Computed values

We ran DFT-PBEsol on CsBr [Pm-3m] (lattice parameters set to TlBr values) and found that its K0 is 51 GPa. Experiment gives unstrained CsBr (phase not stated) a bulk modulus of 15.8 GPa (298 K, adiabatic, from single-crystal elastic constants, ultrasonic). When BaPtPb [P-6m2] is calculated with PET-MAD-S 1.6 (machine-learned potential), the K0 is 48 GPa. When MnCd3O4 [Pm-3m] is calculated with PET-OMat-S (machine-learned potential) (remark: not the ground state), the K0 is 128 GPa. We ran DFT (LDA) on CoAl3 [P4/mmm] and found that its K0 is 115 GPa. When InAl2Sb2As [Imm2] is calculated with PET-OMat-S (machine-learned potential), the K0 is 49 GPa. We ran DFT-PBEsol on ThSbS [P4/nmm] and found that its K0 is 94 GPa. We ran DFT-PBEsol on CdZnAl4O8 [F-43m] and found that its K0 is 194 GPa. When rock-salt KCl [Fm-3m] is calculated with revPBE, the K0 is 13 GPa. Experiment gives it a bulk modulus of 17.4 GPa (rocksalt, 293 K). When rock-salt YSe [Fm-3m] is calculated with PW91, the K0 is 80 GPa. Experimentally, it has a bulk modulus of 82 GPa. We ran Stillinger-Weber (force field) on Cd6S3Se2Te [P31m] and found that its K0 is 55 GPa. We ran DFT (LDA) on rock-salt HfN [Fm-3m] and found that its K0 is 306 GPa. Experimentally, it has a bulk modulus of 306 GPa (rock salt, from single-crystal elastic constants). When NaBi2 [Fd-3m] is calculated with PBEsol+D3(BJ), the K0 is 42 GPa. We ran DFT-PBEsol on SrAlSn [P-6m2] and found that its K0 is 43 GPa. We ran MACE-MPA-0 (machine-learned potential) on ScPb2SbO6 [P4/mmm] and found that its K0 is 142 GPa. When InN [F-43m] is calculated with DFT-PBE, the K0 is 114 GPa. In experiments on InN (P63mc), the bulk modulus is 125.5 GPa (powder, x-ray diffraction in a diamond-anvil cell). We ran GFN1-xTB (tight binding) on In2Al3NP4 [R3m] and found that its K0 is 68 GPa.